Task: estimate the r2SCAN meta-GGA result for CeIn<sub>5</sub>B<sub>6</sub>O<sub>18</sub> (P-3, trigonal).
Answer: computed band-gap energy 0.4 eV

Task: estimate the r2SCAN meta-GGA result for Ir<sub>4</sub>CdSr<sub>5</sub>O<sub>18</sub> (C2, monoclinic).
Answer: shear modulus 24 GPa and modulus of elasticity 65 GPa

Task: estimate the r2SCAN meta-GGA result for PtRu<sub>3</sub>Ti<sub>4</sub> (Pmmm, orthorhombic).
Answer: B<sub>0</sub> 222 GPa

Task: estimate the r2SCAN meta-GGA result for a Cu<sub>12</sub>Si(110) slab (Im-3, cubic).
Answer: WF 4.5 eV

Task: estimate the r2SCAN meta-GGA result for Pt<sub>4</sub>W (I4/m, tetragonal).
Answer: ΔE<sub>f</sub> -0.3 eV atom⁻¹

Task: estimate the r2SCAN meta-GGA result for Al<sub>2</sub>BeCoTi<sub>2</sub> (Cmcm, orthorhombic).
Answer: density ρ 4.45 g cm⁻³, decomposition energy (negative if stable) 72 meV per atom, E<sub>coh</sub> 4.56 eV atom⁻¹ and electronic DOS g(E<sub>F</sub>) 0.67 per eV per atom

Task: estimate the r2SCAN+rVV10 result for TlBO3 (R-3c).
Answer: mean atomic volume 11 Å³/atom

Task: estimate the vdW-DF-cx result for Rh<sub>2</sub>Rb<sub>3</sub>I<sub>9</sub> (P6<sub>3</sub>/mmc, hexagonal).
Answer: density ρ 5.08 g cm⁻³ and decomposition energy (negative if stable) 18 meV per atom

Q: What does r2SCAN+rVV10 give for the (11-23) surface of Cs2InGaF6 (R3)?
A: The surface energy per unit area is 0.4 J/m^2.

Q: What does r2SCAN meta-GGA give for HfSnO4 (Pmmm)?
A: The density ρ is 8.10 g cm⁻³, the decomposition energy (negative if stable) is 23 meV per atom and the E<sub>coh</sub> is 6.31 eV atom⁻¹.

Q: What does r2SCAN meta-GGA give for a Pt<sub>4</sub>Ti<sub>3</sub>C<sub>2</sub>(10-17) slab (R-3m, rhombohedral) (remark: perhaps lowered by a distortion)?
A: The surface energy per unit area is 1.4 J/m^2.

Task: estimate the r2SCAN+U result for MnCaSi<sub>2</sub>O<sub>6</sub> (C2/c, monoclinic).
Answer: B<sub>0</sub> 107 GPa
Measurements on it find a bulk modulus of 97.3 GPa (single crystal, high-pressure single-crystal X-ray diffraction).

Q: What does DD-r2SCANH with spin-orbit coupling give for LaNaTe<sub>2</sub> (R-3m, rhombohedral)?
A: The computed band-gap energy is 2.2 eV.

Task: estimate the r2SCAN meta-GGA result for the (001) surface of SrAl2ThO6 (Cmcm).
Answer: surface energy per unit area 1.8 J/m^2

Task: estimate the r2SCAN+rVV10 result for the (10-12) surface of MgAs2O6 (P-31m).
Answer: surface energy per unit area 1.1 J/m^2

Q: What does r2SCAN meta-GGA give for HfTaC2 (P4/mmm)?
A: The ΔE<sub>f</sub> is -0.9 eV atom⁻¹.